First-principles data

Task: estimate the r2SCAN result for orthorhombic YFe3Co2 (Cmmm, #65).
Answer: heat of formation -0.10 eV per atom

Task: estimate the HSE06 result for rhombohedral Sr2GaTaO6 (R-3, #148).
Answer: heat of formation -2.86 eV per atom

Task: estimate the r2SCAN result for monoclinic Sr4PbCeO8 (P2/m, #10).
Answer: heat of formation -2.80 eV per atom

Q: What does r2SCAN give for tetragonal WBeB (P4/nmm, #129)?
A: The heat of formation is -0.31 eV per atom.

Task: estimate the PBE result for rhombohedral HoTm3O6 (R-3, #148).
Answer: density 8.76 g cm⁻³ and decomposition energy ΔE_d (compound minus competing phases) 38 meV per atom

Q: What does r2SCAN give for orthorhombic Ca2Ag7 (Cmcm, #63)?
A: The heat of formation is -0.22 eV per atom.
Experiment gives it a formation enthalpy of -169.2 kJ/mol (Yb2Ag7 type, orthorhombic, solution calorimetry).

Q: What does HSE06 give for orthorhombic CsBaBr3 (Pnma, #62)?
A: The calculated electronic band gap is 5.56 eV.

Q: What does r2SCAN+U give for rhombohedral Mn2FeVO6 (R3, #146)?
A: The calculated minimum direct band gap is 0.84 eV.

Task: estimate the r2SCAN+rVV10 result for trigonal La3NI3 (P-31m, #162).
Answer: highest magnetic moment on any atom 0.09 Bohr magnetons, saturation magnetic polarisation J_s 0.05 T, absolute value of the spin polarization at E_F 92 % and FM stabilisation energy against the most favourable competing order 13.8 meV per magnetic atom

Task: estimate the r2SCAN+rVV10 result for orthorhombic CsCuScSe3 (Cmcm, #63).
Answer: volume 26.3 A^3/atom

Q: What does the RPA on the volume (on PBEsol's orbitals) give for orthorhombic Cd3AsI3 (Pmm2, #25)?
A: The RPA atomic volume is 36.14 A^3/atom.

Task: estimate the r2SCAN+rVV10 result for CsNbBr3 (P-6m2).
Answer: volume 31.3 A^3/atom

Q: What does PBE give for BaCuAs (P63/mmc)?
A: The density is 5.98 g cm⁻³, the decomposition energy ΔE_d (compound minus competing phases) is -51 meV per atom, the cohesive energy of the solid is 3.57 eV per atom and the total DOS at the Fermi energy is 0.09 per eV per atom.

Task: estimate the HSE06 result for triclinic Li2NiF4 (P1, #1).
Answer: heat of formation -2.79 eV per atom

Q: What does r2SCAN give for cubic CsBaP (F-43m, #216)?
A: The density is 3.98 g cm⁻³, the decomposition energy ΔE_d (compound minus competing phases) is 179 meV per atom and the cohesive energy of the solid is 2.75 eV per atom.

Q: What does r2SCAN give for monoclinic TcO(SeO3)·H2O (P2_1, #4)?
A: The net magnetization is 0.00 μB per atom.